First-principles data

With r²SCAN, we obtain for gamma-TaNO (remark: without LO-TO splitting) a highest zone-center phonon of 966 cm-1. When TaNO (P21/c) is measured, the highest zone-centre phonon is 835 cm⁻¹ (powder, Raman at ambient conditions).
With r²SCAN, we obtain for In2BP3 (I-4m2) (uniaxially strained by -1.5% along [001]) (remark: without LO-TO splitting) a highest zone-center phonon of 614 cm-1.
Calculations on HgSnBiSb (I212121) with DFT-LDA (remark: without LO-TO splitting) yield a highest zone-center phonon of 171 cm-1.
Calculations on Mg2SnS3O (Cm) with HSE (remark: without LO-TO splitting) yield a highest zone-center phonon of 573 cm-1.
With PET-OMat-S (machine-learned potential), we obtain for Ti2NbV2Fe (C2/m) (remark: without LO-TO splitting) a highest zone-center phonon of 377 cm-1.
With r²SCAN, we obtain for Zr5Ta (P-62m) (remark: without LO-TO splitting) a highest zone-center phonon of 204 cm-1.
Calculations on ordered In0.2Al0.8Sb0.2As0.8 (Imm2) with GGA-PBEsol (remark: without LO-TO splitting) yield a highest zone-center phonon of 364 cm-1.
With r²SCAN, we obtain for ordered In0.4Al0.6As (I-4m2) (P = 4 GPa) (remark: without LO-TO splitting) a highest zone-center phonon of 394 cm-1.
With r²SCAN, we obtain for ordered In0.8Ga0.2As0.4P0.6 (R3m) (remark: without LO-TO splitting) a highest zone-center phonon of 356 cm-1.
Calculations on Ta2CN (P3m1) (ε_biax = -3% in the (0001) plane, all other strains zero) with r²SCAN (remark: without LO-TO splitting) yield a highest zone-center phonon of 748 cm-1.
Calculations on Ga3PSb2 (P3m1) (+4.5% shear strain between [0001] and [11-20]) with PET-OMat-S (machine-learned potential) (remark: without LO-TO splitting) yield a highest zone-center phonon of 325 cm-1.
With SevenNet-0 (machine-learned potential), we obtain for Cs2BaCl2Br2 (I4/mmm) (remark: without LO-TO splitting) a highest zone-center phonon of 203 cm-1.
With PET-OMat-S (machine-learned potential), we obtain for Zr2Co (I4/mcm) (remark: without LO-TO splitting) a highest zone-center phonon of 197 cm-1.
Calculations on CdHgSeTe (R3m) (+3% biaxial strain in the (0001) plane, other dimensions held) with SevenNet-l3i5+D3(BJ) (machine-learned potential) (remark: without LO-TO splitting) yield a highest zone-center phonon of 156 cm-1.
Calculations on ordered Mg0.5Zn0.5NaF3 (Fm-3m) with r²SCAN (remark: without LO-TO splitting) yield a highest zone-center phonon of 579 cm-1.
Calculations on ordered ZnYCuAs1.5P0.5 (Cm) ((001) biaxial strain, ε = +1%) with GGA-PBEsol (remark: without LO-TO splitting) yield a highest zone-center phonon of 294 cm-1.